Computed values

PBEsol, harmonic gives Sr4As2O in I4/mmm, no. 139 (element: Sr) a lowest optical phonon frequency at Γ (PBEsol, negative if imaginary) of 29 cm⁻¹, a highest Γ-point phonon frequency without LO-TO splitting (PBEsol) of 353 cm⁻¹, a lowest cell-doubling zone-boundary phonon frequency from PBEsol (imaginary frequencies given as negative) of -28 cm⁻¹, a PBEsol minimum phonon frequency ω_min (negative if imaginary, otherwise set to 0) of -28 cm⁻¹ and a PBEsol highest phonon frequency ω_max of 447 cm⁻¹.
PBEsol, harmonic gives In4S5 in Pm, no. 6 (element: In) a lowest optical phonon frequency at Γ (PBEsol, negative if imaginary) of 44 cm⁻¹, a highest Γ-point phonon frequency without LO-TO splitting (PBEsol) of 351 cm⁻¹, a lowest cell-doubling zone-boundary phonon frequency from PBEsol (imaginary frequencies given as negative) of -6 cm⁻¹ and a PBEsol highest phonon frequency ω_max of 364 cm⁻¹.
PBEsol, harmonic predicts that RbCuSe in P63/mmc, no. 194 (element: Cu) has a lowest optical phonon frequency at Γ (PBEsol, negative if imaginary) of 48 cm⁻¹, a highest Γ-point phonon frequency without LO-TO splitting (PBEsol) of 193 cm⁻¹, a lowest cell-doubling zone-boundary phonon frequency from PBEsol (imaginary frequencies given as negative) of 29 cm⁻¹, a PBEsol minimum phonon frequency ω_min (negative if imaginary, otherwise set to 0) of 0 cm⁻¹, a PBEsol highest phonon frequency ω_max of 218 cm⁻¹ and a PBEsol mean phonon frequency ⟨ω⟩ of 113 cm⁻¹.
PBEsol, harmonic predicts that RbSbCl6 in R-3, no. 148 (element: Rb) has a lowest optical phonon frequency at Γ (PBEsol, negative if imaginary) of 30 cm⁻¹, a highest Γ-point phonon frequency without LO-TO splitting (PBEsol) of 320 cm⁻¹, a lowest cell-doubling zone-boundary phonon frequency from PBEsol (imaginary frequencies given as negative) of 11 cm⁻¹, a PBEsol minimum phonon frequency ω_min (negative if imaginary, otherwise set to 0) of 0 cm⁻¹, a PBEsol highest phonon frequency ω_max of 344 cm⁻¹ and a PBEsol mean phonon frequency ⟨ω⟩ of 146 cm⁻¹.
PBEsol, harmonic predicts that SrHgSbH in P3m1, no. 156 (element: Sr) has a lowest optical phonon frequency at Γ (PBEsol, negative if imaginary) of 89 cm⁻¹, a highest Γ-point phonon frequency without LO-TO splitting (PBEsol) of 1167 cm⁻¹, a lowest cell-doubling zone-boundary phonon frequency from PBEsol (imaginary frequencies given as negative) of 21 cm⁻¹, a PBEsol minimum phonon frequency ω_min (negative if imaginary, otherwise set to 0) of 0 cm⁻¹, a PBEsol highest phonon frequency ω_max of 1242 cm⁻¹ and a PBEsol mean phonon frequency ⟨ω⟩ of 259 cm⁻¹.
PBEsol, harmonic gives Rb2P2S6 in Immm (element: Rb) a lowest optical phonon frequency at Γ (PBEsol, negative if imaginary) of 43 cm⁻¹, a highest Γ-point phonon frequency without LO-TO splitting (PBEsol) of 653 cm⁻¹, a lowest cell-doubling zone-boundary phonon frequency from PBEsol (imaginary frequencies given as negative) of 6 cm⁻¹, a PBEsol minimum phonon frequency ω_min (negative if imaginary, otherwise set to 0) of 0 cm⁻¹, a PBEsol highest phonon frequency ω_max of 680 cm⁻¹ and a PBEsol mean phonon frequency ⟨ω⟩ of 221 cm⁻¹.
PBEsol, harmonic gives Tl2DyCuSe3 in R3m, no. 160 (element: Cu) a lowest optical phonon frequency at Γ (PBEsol, negative if imaginary) of 34 cm⁻¹, a highest Γ-point phonon frequency without LO-TO splitting (PBEsol) of 217 cm⁻¹, a lowest cell-doubling zone-boundary phonon frequency from PBEsol (imaginary frequencies given as negative) of 20 cm⁻¹, a PBEsol minimum phonon frequency ω_min (negative if imaginary, otherwise set to 0) of 0 cm⁻¹, a PBEsol highest phonon frequency ω_max of 237 cm⁻¹ and a PBEsol mean phonon frequency ⟨ω⟩ of 99 cm⁻¹.
PBEsol, harmonic gives In2S3 in I41md, no. 109 (element: In) a lowest optical phonon frequency at Γ (PBEsol, negative if imaginary) of 38 cm⁻¹, a highest Γ-point phonon frequency without LO-TO splitting (PBEsol) of 344 cm⁻¹, a lowest cell-doubling zone-boundary phonon frequency from PBEsol (imaginary frequencies given as negative) of 15 cm⁻¹, a PBEsol minimum phonon frequency ω_min (negative if imaginary, otherwise set to 0) of 0 cm⁻¹, a PBEsol highest phonon frequency ω_max of 360 cm⁻¹ and a PBEsol mean phonon frequency ⟨ω⟩ of 186 cm⁻¹. Measurements on In2S3 (beta, I41/amd) find a highest zone-centre phonon of 368 cm⁻¹ (300 K, Raman).
PBEsol, harmonic gives AgCuS in Cmcm, no. 63 (element: Cu) a lowest optical phonon frequency at Γ (PBEsol, negative if imaginary) of 34 cm⁻¹, a highest Γ-point phonon frequency without LO-TO splitting (PBEsol) of 313 cm⁻¹, a lowest cell-doubling zone-boundary phonon frequency from PBEsol (imaginary frequencies given as negative) of -9 cm⁻¹, a PBEsol minimum phonon frequency ω_min (negative if imaginary, otherwise set to 0) of -9 cm⁻¹ and a PBEsol highest phonon frequency ω_max of 373 cm⁻¹.
PBEsol, harmonic gives Cs2SeI6 in Fm-3m, no. 225 (element: Cs) a lowest optical phonon frequency at Γ (PBEsol, negative if imaginary) of 23 cm⁻¹, a highest Γ-point phonon frequency without LO-TO splitting (PBEsol) of 183 cm⁻¹, a lowest cell-doubling zone-boundary phonon frequency from PBEsol (imaginary frequencies given as negative) of 19 cm⁻¹, a PBEsol minimum phonon frequency ω_min (negative if imaginary, otherwise set to 0) of 0 cm⁻¹, a PBEsol highest phonon frequency ω_max of 200 cm⁻¹ and a PBEsol mean phonon frequency ⟨ω⟩ of 68 cm⁻¹.